HfSnSe$_4$ in P$\bar{3}$m1, no. 164, at 1.5 GPa / CHGNet 0.3.0+D3(BJ) (machine-learned potential) / volume 23.4 Å³/atom
Cd$_2$HgTe$_3$ in P3m1, no. 156 / Stillinger-Weber (force field) / volume 33.9 Å³/atom
ordered Sc$_{0.75}$Al$_{0.25}$N in R$\bar{3}$m, no. 166 / PBEsol / volume 10.4 Å³/atom
Al$_6$P$_5$As in C222, no. 21 / GFN1-xTB (tight binding) / volume 21.4 Å³/atom
magnesia in Pm$\bar{3}$n, no. 223 / MACE-MPA-0 (machine-learned potential) / volume 14.9 Å³/atom; vs observed: MgO (Fm-3m): volume 9.34 Å³/atom (diffraction)
Au2Sb in P4/nmm / PBEsol / volume 20.2 Å³/atom
ordered Mg$_{0.5}$Zn$_{0.5}$O in P3m1, no. 156, +1.6% strain applied along the [0001] axis / MACE-MPA-0 (machine-learned potential) / volume 12.4 Å³/atom
NaAu$_2$Cu$_2$P$_4$ in P$\bar{3}$m1, no. 164 / PET-OMat-S (machine-learned potential) / volume 19.5 Å³/atom
Ni$_2$PtCuAl$_2$ in P$\bar{4}$m2, no. 115 / r2SCAN / volume 15.1 Å³/atom
indium(III) fluoride in P$\bar{3}$m1, no. 164, at 12 GPa / LDA / volume 11.4 Å³/atom; vs observed: InF3 (R-3c) at ambient pressure: volume 15.19 Å³/atom (diffraction)
ordered CdS$_{0.5}$Se$_{0.5}$ in P3m1, no. 156, +2% strain applied along the [0001] axis / revTPSS / volume 27.6 Å³/atom
BaSrHf2O6 in Imm2 / PBE (remark: doubtful) / volume 14.3 Å³/atom
Al$_2$NCl in P3m1, no. 156, at 4 GPa / rVV10 / volume 16.6 Å³/atom
LiMgPtSn in F$\bar{4}$3m, no. 216 / PBEsol / volume 16.5 Å³/atom; vs observed: volume 16.36 Å³/atom (diffraction)
PtNiSi in I-4m2 / MACE-MPA-0 (machine-learned potential) / volume 14.1 Å³/atom
ordered Ge$_{0.25}$Si$_{0.75}$ in Pmn2$_1$, no. 31, -0.75% equibiaxial strain in (001) / MACE-MPA-0 (machine-learned potential) / volume 20.9 Å³/atom
Al$_3$PAs$_2$ in P3m1, no. 156 / PBE / volume 22.7 Å³/atom
BiNbO4 in I-4m2, at 10 GPa / r2SCAN / volume 15.1 Å³/atom; vs observed: BiNbO4 (P-1) at ambient pressure: volume 13.55 Å³/atom (diffraction)
CuAu-I ordered In$_{0.5}$Ga$_{0.5}$As in P$\bar{4}$m2, no. 115, -1.5% strain applied along the [110] axis / PET-MAD-S 1.6 (machine-learned potential) / volume 25.4 Å³/atom
ordered AlAs$_{0.25}$P$_{0.75}$ in P$\bar{4}$3m, no. 215 / PBEsol / volume 21.1 Å³/atom
PbSnO$_2$ in R3m, no. 160, -3% equibiaxial strain in (0001) / PBE / volume 18.4 Å³/atom
In$_4$AlGaSe$_3$S$_3$ in Cm, no. 8, at 1.5 GPa / PBE+D3(BJ) / volume 22.0 Å³/atom
dicobalt silicide in P6$_3$/mmc, no. 194, at 6 GPa / PBEsol / volume 10.1 Å³/atom; vs observed: Co2Si (Pnma) at ambient pressure: volume 10.89 Å³/atom (diffraction)
Mn$_3$Ga in Pm$\bar{3}$n, no. 223, +1% strain applied along the [111] axis / PET-OMat-S (machine-learned potential) / volume 11.7 Å³/atom